Compound & Symmetry & Case & Theory & Remark & Highest zone-center phonon [cm⁻¹] & expt. \\
\hline
BeCdZn2Se4 & Cm & - & PBEsol & without LO-TO splitting & 492 & - \\
PbTi$_{4}$O$_{9}$ & No. 5 & - & MACE-MPA-0 (machine-learned potential) & without LO-TO splitting & 791 & - \\
CdZn$_{2}$STe$_{2}$ & No. 119 & - & MACE-MPA-0 (machine-learned potential) & without LO-TO splitting & 235 & - \\
TiTaVRh & No. 216 & - & PET-OMAD-S (machine-learned potential) & without LO-TO splitting & 242 & - \\
SrPtSb$_{2}$ & No. 65 & - & r2SCAN & without LO-TO splitting & 184 & - \\
Ti2NiAl3 & R-3m & - & HISS & doubtful: a missing or small moment may come from starting with too little spin, or none; without LO-TO splitting & 546 & - \\
CdSnPAs & No. 24 & -1% (100) biaxial strain & PET-OMAD-S (machine-learned potential) & without LO-TO splitting & 324 & - \\
SrTiIrIn & No. 216 & - & N12 & without LO-TO splitting & 201 & - \\
Cu2HgGeS2Te2 & C2 & +1% biaxial strain in the (010) plane & PET-OMat-S (machine-learned potential) & without LO-TO splitting & 305 & - \\
B20 PtAl & - & +1.5% [110]/[001] shear strain & PBEsol & without LO-TO splitting & 348 & - \\
NaAlAsH & P63mc & - & r2SCAN & without LO-TO splitting & 1675 & - \\
Mg$_{4}$Pt$_{2}$SnGe & No. 187 & - & PET-MAD-S 1.6 (machine-learned potential) & without LO-TO splitting & 321 & - \\
WRu$_{4}$Al$_{3}$ & No. 139 & -2.25% uniaxial deformation along [100] & r2SCAN & without LO-TO splitting & 375 & - \\
Ag$_{2}$ZnPbTe$_{4}$ & No. 121 & pressure: 2 GPa & MACE-MPA-0 (machine-learned potential) & without LO-TO splitting & 185 & - \\
ordered Si$_{0.5}$Ge$_{0.5}$ & No. 166 & +3% (11$\bar{2}$0) biaxial strain, out-of-plane dimension fixed & PBEsol & without LO-TO splitting & 458 & Si0.5Ge0.5 (diamond-type random alloy, Fd-3m): highest zone-centre phonon 490 cm⁻¹ (film, 300 K, Raman scattering) \\
ordered BaSe$_{0.25}$Te$_{0.75}$ & No. 47 & pressure: 4.5 GPa & r2SCAN & without LO-TO splitting & 137 & - \\
CuSc$_{3}$As$_{2}$Te$_{2}$ & No. 115 & - & PBEsol & without LO-TO splitting & 271 & - \\
B2Al4N5As & P3m1 & - & PBEsol & without LO-TO splitting & 1096 & - \\
MgTa2O6 & P42/mnm & -3% biaxial strain in the (001) plane & r2SCAN & without LO-TO splitting & 935 & - \\
Cr$_{2}$P$_{2}$O$_{7}$ & No. 12 & - & MACE-MPA-0 (machine-learned potential) & not the ground state; without LO-TO splitting & 1061 & - \\
RbBaCO$_{3}$F & No. 187 & - & SevenNet-0+D3(BJ) (machine-learned potential) & without LO-TO splitting & 1382 & - \\
ZnTe & No. 181 & +2.25% uniaxial deformation along [0001] & Stillinger-Weber (force field) & doubtful: it relaxed to a cell whose proportions differ from the given one's by over 8%; without LO-TO splitting & 235 & unstrained ZnTe (zinc blende, F-43m): highest zone-centre phonon 177 cm⁻¹ (single crystal, 300 K, off-resonance Raman) \\
BN & No. 187 & - & LDA & without LO-TO splitting & 1382 & BN (hexagonal, AA' stacking, P63/mmc): highest zone-centre phonon 1367 cm⁻¹ (infrared spectroscopy) \\
trigonal MoSSe$_{3}$V & P3m1, no. 156 & using the NbMoSSe$_{3}$ cell parameters & rVV10 & without LO-TO splitting & 392 & - \\
Rb$_{2}$CdCl$_{2}$Br$_{2}$ & No. 139 & - & PBEsol & without LO-TO splitting & 239 & - \\
BaCd$_{2}$Pb$_{3}$S$_{6}$ & No. 12 & - & r2SCAN & without LO-TO splitting & 269 & - \\
TaTi3Au2 & Amm2 & - & r2SCAN & without LO-TO splitting & 290 & - \\
paramontroseite VO$_{2}$ & - & +3.6% [001]/[100] shear strain & PET-OMat-S (machine-learned potential) & doubtful: it relaxed to a cell whose proportions differ from the given one's by over 8%; without LO-TO splitting & 784 & unstrained VO2 (low-temperature phase, P21/c): highest zone-centre phonon 710 cm⁻¹ (infrared-active, E perpendicular to a_m, infrared spectroscopy) \\
K$_{2}$AuCuTe$_{2}$ & No. 12 & - & PET-OMat-S+D3(BJ) (machine-learned potential) & without LO-TO splitting & 265 & - \\
In$_{2}$Ga$_{2}$PAs$_{3}$ & No. 160 & pressure: 4 GPa & r2SCAN & without LO-TO splitting & 347 & - \\
MgTiPt$_{6}$ & No. 123 & - & EAM (force field) & without LO-TO splitting & 363 & - \\
ordered Rb$_{2}$S$_{0.5}$Se$_{0.5}$ & No. 123 & - & r2SCAN & without LO-TO splitting & 159 & - \\